Within DFT-HSE06, LaB3O6 (lanthanum metaborate) (P2_1, monoclinic) is found to have a net moment of 0.00 μB/atom.
Within DFT-r2SCAN, MnFeCo2 (Fm-3m) is found to have a largest atomic moment of 3.14 μB, a magnetisation of 2.31 T, a size of the spin polarisation at Fermi level of 29 % and a lead of parallel spins over the best other order of 243 meV per magnetic atom.
Within an optimally tuned hybrid (PBE-based), NaIrSe2 (P6_3/mmc, hexagonal) is found to have a tuned share of exact exchange at short range of 12.8 % and a spread of the Wannier function that it's tuned on of 1.56 Å².
Cu2HgSiTe4 (I-4, tetragonal) was studied in phonons at Γ and the response to a field (r²SCAN), where its static permittivity, as AMSET was given it equals 16.6 and its polar phonon's effective energy equals 11 meV.
Within perturbation theory (r²SCAN), Mo3Te2Se4 (C2/c, monoclinic) (temperature: 900, bands: hse06, carriers: electrons, doping: 19) is found to have an electronic permittivity, as AMSET was given it of 13.7.
SnGeTeSe (R3m, rhombohedral) was studied in r²SCAN+rVV10, where its shear modulus equals 24 GPa and its Young's modulus equals 59 GPa.
Cs2PtTe4Se12 (P-4b2, tetragonal) was studied in r²SCAN+rVV10, where its bulk modulus equals 17 GPa.
Ba3CaCe4As8 (R-3m, rhombohedral) was studied in DFT-HSE06, where its calculated band gap equals 0.97 eV.
ordered CdSb0.5As0.5 (Pca2_1, orthorhombic) (temperature: 300) was studied in Boltzmann equation in r²SCAN+rVV10, where its mean lattice thermal conductivity at 300 K by the Boltzmann equation in r2SCAN equals 1.13 W/(m K), its lattice thermal conductivity in its worst direction at 300 K by the Boltzmann equation in r2SCAN equals 1.02 W/(m K), its ratio of the best direction's lattice thermal conductivity to the worst's at 300 K by the Boltzmann equation in r2SCAN equals 1.31, its mean width of the phonons, as a share of their frequency, at 300 K by the Boltzmann equation in r2SCAN equals 4.00 % and its share of the lattice thermal conductivity that is tunnelling between modes at 300 K by the Boltzmann equation in r2SCAN equals 11.00 %.
Experimentally, Th2NiB10 (Pbam) has a volume of 10.15 Å³/atom (diffraction). Th2NiB10 (Pbam, orthorhombic) was studied in DFT-r2SCAN, where its volume equals 10.2 Å³/atom.
Within DFT-r2SCAN, TiW3C3 (Pm-3m) is found to have a volume of 11.2 Å³/atom.
GdCuO2 (P63/mmc) was studied in DFT-r2SCAN, where its volume equals 16.0 Å³/atom.
Bi2TiO5 (Cmc2_1, orthorhombic) was studied in HSE06 with spin-orbit coupling where it matters, over all directions, where its mean electron mass equals 0.67 m_e.
In experiments on TeO2 (P212121), the volume is 15.23 Å³/atom (diffraction). Within DFT-HSE06, TeO2 (tellurium(IV) oxide) (P4_12_12, tetragonal) is found to have a volume of 17.8 Å³/atom.
Within DFT-r2SCAN, LiRu7N (Cmc2_1, orthorhombic) is found to have a depth of absorption at 30.4 nm by TDDFT of 19.3 nm, a depth of absorption at 58.4 nm by TDDFT of 4.3 nm, a reflectance at 30.4 nm by TDDFT of 0.99 % and a reflectance at 58.4 nm by TDDFT of 26.0 %.
Within DFT-r2SCAN, the Be18Si5C14 (0 0 1) surface (P-4m2, tetragonal) is found to have an ionization energy of 3.39 eV.
Be2InGa3Sn2As8 (P-4) (donors: 5, acceptors: 5, bias: 0.3) was studied in Kwant, on bands from HSE06 with spin-orbit coupling, where its tunnelling current at a reverse bias of 0.3 V equals 4.6 log₁₀ of A/cm², its tunnelling resistance at zero bias equals -4.5 log₁₀ of Ω cm² and its peak forward tunnelling current equals 2.9 log₁₀ of A/cm².
Na3SnBi2 (Fmm2) was studied in r²SCAN+rVV10, for the best-conducting or the mean polarisation (remark: above a zero of ε1 at 0.18 eV that is too damped to count), where its energy of the lowest plasmon for the best-conducting or the mean polarisation equals 3.58 eV.
Within DFT-r2SCAN, TiW (Fd-3m, cubic) is found to have a density of 11.93 g/cm³, an energy above competing phases of 36 meV/atom, a cohesive energy of 6.34 eV/atom and a states at Fermi level of 1.38 per eV per atom.
ZrO(SeO3) (Pnma, orthorhombic) was studied in r²SCAN+D4, where its bulk modulus equals 68 GPa.
ordered IrGa0.5Al0.5 (Fm-3m, cubic) was studied in r²SCAN, harmonic, where its lowest optical phonon at Γ (negative if imaginary) by r2SCAN equals 149 cm⁻¹, its highest phonon at Γ without the LO shift by r2SCAN equals 309 cm⁻¹, its lowest phonon among the waves that double the cell (negative if imaginary) by r2SCAN equals 92 cm⁻¹, its most imaginary phonon (negative, or 0 if there is none) by r2SCAN equals 0 cm⁻¹, its top of the phonon spectrum by r2SCAN equals 367 cm⁻¹ and its mean phonon frequency by r2SCAN equals 187 cm⁻¹.
Within DFT-r2SCAN, Cs2Rb2Se (R-3m, rhombohedral) is found to have a shear modulus of 2 GPa and a Young's modulus of 5 GPa.
ZnAl2GeN4 (I-42m, tetragonal) (temperature: 300, mass of: Ge, mass: 28.1) was studied in Boltzmann equation in r²SCAN, with Ge's mass set to 28.1, where its mean lattice thermal conductivity at 300 K by the Boltzmann equation in r2SCAN, with one element's mass changed equals 70.63 W/(m K), its lattice thermal conductivity in its best direction at 300 K by the Boltzmann equation in r2SCAN, with one element's mass changed equals 72.67 W/(m K), its lattice thermal conductivity in its worst direction at 300 K by the Boltzmann equation in r2SCAN, with one element's mass changed equals 69.61 W/(m K), its ratio of the best direction's lattice thermal conductivity to the worst's at 300 K by the Boltzmann equation in r2SCAN, with one element's mass changed equals 1.04, its mean lattice thermal conductivity with one isotope of each element at 300 K by the Boltzmann equation in r2SCAN, with one element's mass changed equals 75.00 W/(m K) and its mean width of the phonons, as a share of their frequency, at 300 K by the Boltzmann equation in r2SCAN, with one element's mass changed equals 0.40 %.
Within DFT-r2SCAN, Ho2Mg3Ga6Al9 (R-3m, rhombohedral) (remark: 4f moments left out) is found to have a net moment of 0.00 μB/atom.
La3Ti2Ge2Si2N11 (P4_2bc, tetragonal) was studied in r²SCAN, on the structure from r²SCAN, of the electrons alone, at long wavelengths, where its refractive index in r2SCAN equals 2.441 and its birefringence in r2SCAN equals 0.021.
Within r²SCAN+rVV10, the HgIn2Te4 (2 0 1) surface (P-42c, tetragonal) (remark: perhaps lowered by a distortion) is found to have a surface energy of 0.47 J/m2.
ZnAlBiTe (R3m, rhombohedral) was studied in evGW0 from r²SCAN, where its least direct gap by evGW0 equals 1.31 eV.
Li2Ba3Fe4As6 (C2/m, monoclinic) was studied in r²SCAN+DMFT at 600 K with no U on the anions and a fixed double counting, paramagnetic, from the conductivity under 0.5 eV (remark: as a metal, which may be false), where its plasma energy of the conductivity under 0.5 eV by DMFT equals 2.22 eV.
Within phonons at Γ and the response to a field (r²SCAN+rVV10), ordered Mg0.5Cd0.5Sb2 (F222, orthorhombic) (temperature: 300, bands: hse06, carriers: holes, doping: 19) is found to have a static permittivity, as AMSET was given it of 20.3 and a polar phonon's effective energy of 13 meV.
CaPb4Te5 (I4/m, tetragonal) (temperature: 600, bands: hse06, carriers: holes, doping: 19) was studied in phonons at Γ and the response to a field (r²SCAN+rVV10), where its static permittivity, as AMSET was given it equals 97.6 and its polar phonon's effective energy equals 15 meV.
Within HSE06 with spin-orbit coupling where it matters, over all directions, BaMgCdAs2 (Cmme) (carriers: both) is found to have a mean electron mass of 0.34 m_e.
Within r²SCAN+rVV10, BaGe2TeSe4 (I4_122, tetragonal) is found to have a volume of 30.7 Å³/atom.